First-principles data

Compound	Symmetry	Case	Method	Remark	Result	measured
tetragonal yttrium rhodium silicide (YRh2Si2)	I4/mmm, tetragonal	(100) face, 8.0 Å thick film	LDA	doubtful	D(E) averaged from about 0.2 eV below to about 0.2 eV above E_F 0.596 states/eV per atom	-
hexagonal dihafnium sulfide	P63/mmc, hexagonal	(10-10) face, 8.7 Å thick film	PBEsol	-	mean nearest-neighbour distance 2.549 Å; extent of the slab's atomic coordinates along the surface normal 7.481 Å; smallest interatomic separation 2.502 Å	-
tetragonal tungsten trioxide	P4/ncc, tetragonal	(100) face, 8.0 Å thick film	PET-OMat-S (machine-learned potential)	doubtful	E_surf 0.92 J/m²	-
rhombohedral hafnium tantalum carbide (HfTaC2)	R-3m, rhombohedral	F_C, 1/14 substitution	r2SCAN+D3(BJ)-ATM	-	substitutional energy -1.68 eV	-
orthorhombic Ni2GeSi	Pmn21, orthorhombic	(100) face, 10.2 Å thick film	PBE	-	mean nearest-neighbour distance 2.302 Å; extent of the slab's atomic coordinates along the surface normal 8.645 Å; smallest interatomic separation 2.242 Å	-
tetragonal intermetallic RuFe2Ni	P4/mmm, tetragonal	(110) face, 8.4 Å thick film	PBEsol	-	magnetic moment 1.20 μB/atom	-
trigonal silver aluminum sulfide	P3m1, trigonal	(11-20) face, 8.7 Å thick film	PBEsol	-	mean nearest-neighbour distance 2.318 Å; extent of the slab's atomic coordinates along the surface normal 7.467 Å; smallest interatomic separation 2.257 Å	-
triclinic Sn2SiGeO8	P1, triclinic	-	revPBE	-	E_mix (ref. SnSiO4 and SnGeO4, both C2) 6.523 meV/atom	-
tetragonal chromium disulfide	I-42d, tetragonal	-	vdW-DF-cx	-	magnetic moment 0.67 μB/atom	-
orthorhombic barium hydride	Pnma, orthorhombic	-	PBE0	-	calculated band-gap energy 4.44 eV	-
Sb2SeTe2	-	sheet	HSE06	doubtful	ionisation energy 5.66 eV	-
Ni2Pd2GeSi3	Pm	-	PET-OMat-S (machine-learned potential)	-	Voigt–Reuss–Hill shear modulus 52.13 GPa; Hill-averaged Young's modulus 139.3 GPa; max. Γ phonon freq. (computed cell) 404.6 1/cm; E_mix (ref. Ni4GeSi3 and Pd4GeSi3, both Pm) 44.88 meV/atom	-
rhombohedral tin zirconium titanium oxide (Sn2ZrTiO6)	R3m, rhombohedral	In_Zr, 1/4 substitution	PET-OMat-S+D3(BJ) (machine-learned potential)	-	substitutional energy 5.94 eV	-
monoclinic Si5C3Ge2	Cm, monoclinic	Al_Si (site 2 of 5), 1/15 substitution	PBE	-	D(E) averaged from about 0.4 eV below to about 0.4 eV above E_F 0.180 states/eV per atom	-
orthorhombic yttrium scandium nitride (YSc4N5)	Immm, orthorhombic	V_N[0] (site 3 of 3), 30 atoms per supercell	PBE	-	average outward relaxation of the first-neighbor shell around the defect 0.105 Å; max. displacement of host atoms 0.116 Å	-
In2Ga4SeS5	-	Zn_Ga (site 1 of 4) in a sheet, 1/12 substitution	PBE	-	ionisation energy 5.88 eV	-
ZrTiN2	P3m1	neutral N interstitial, 36-atom cell	r²SCAN	-	D(E) averaged from about 0.4 eV below to about 0.4 eV above E_F 0.290 states/eV per atom	-
trigonal Mg2STe	P3m1, trigonal	(11-20) face, 10.7 Å thick film	HSE06	-	calculated minimum direct energy gap 3.256 eV	-
orthorhombic nickel monosilicide	Pmmn, orthorhombic	(001) face, 18.7 Å thick film	PBEsol	-	E_surf 2.16 J/m²	-
WC-type vanadium nitride	P-6m2, hexagonal	(11-20) face, 6.8 Å thick film	PBEsol	-	mean nearest-neighbour distance 1.966 Å; extent of the slab's atomic coordinates along the surface normal 5.209 Å; smallest interatomic separation 1.885 Å	-
monoclinic gallium aluminum oxide (GaAlO3)	Cm, monoclinic	-	PBEsol	-	cell parameter a 12.07 Å; cell length b 2.981 Å; cell parameter along the c axis 5.720 Å; volumetric mass density 4.811 g cm⁻³; mean nearest-neighbour distance 1.826 Å; average bond length from Al to its 4 closest atoms 1.843 Å	-
epsilon-indium monoselenide	P-6m2, hexagonal	-	HSE06@PBE	-	calculated band-gap energy 0.89 eV	band gap 1.31 eV (4 K, near-band-edge photoluminescence peak)
beta-tin nitride	-	(0001) face, 8.6 Å thick film	SevenNet-0 (machine-learned potential)	-	E_surf 1.40 J/m²	-
monoclinic SnGe3Se4	P21/m, monoclinic	-	r2SCAN+rVV10	-	calculated band-gap energy 0.61 eV	-
Sc2InGaO6	P-3m1	-	PBEsol	-	directional harmonic mean hole mass ⟨1/m_h*⟩⁻¹ 0.679 mₑ; Voigt–Reuss–Hill shear modulus 44.17 GPa; Hill-averaged Young's modulus 121.8 GPa; second-order elastic constant C11 250.6 GPa; second-order elastic constant C12 210.1 GPa	-
orthorhombic titanium vanadium silicide (TiVSi2)	Immm, orthorhombic	(100) face, 3.4 Å thick film	PBEsol	-	E_surf 2.10 J/m²	-
In3ScO6	R3	-	PBEsol	-	cell parameter a 5.464 Å; cell parameter along the c axis 14.50 Å; volumetric mass density 6.449 g cm⁻³; mean nearest-neighbour distance 2.104 Å; average bond length from In to its 6 closest atoms 2.197 Å	-
rhombohedral InGaPAs	R3m, rhombohedral	-	PBE	-	atomic volume 25.1 Å³ per atom	-
intermetallic PdAg3	-	(100) film, thickness ≈ 10 Å, Mg substituted for the outermost Pd	PBE	-	D(E) averaged from about 0.2 eV below to about 0.2 eV above E_F 0.366 states/eV per atom	-
wurtzite GaN	P63mc	(10-10) surface, 8.3 Å film	PBEsol	-	calculated minimum direct energy gap 1.653 eV	bulk GaN (hexagonal, P63mc): band gap 3.4 eV
Bi2Te2Se	R3m	-	PBE+D3(BJ)	-	cell parameter a 4.309 Å; cell parameter along the c axis 29.52 Å	-
β-Sn	I41/amd	(110) surface, 6.2 Å film	PBE	-	D(E) averaged from about 0.2 eV below to about 0.2 eV above E_F 0.947 states/eV per atom	-